With MACE-MPA-0 (machine-learned potential), we obtain for chalcopyrite AgInSe2 (space group I-42d) an average volume per atom of 29.1 Å³ per atom. In the lab, AgInSe2 (I-42d) shows a volume of 27.27 Å³/atom (diffraction).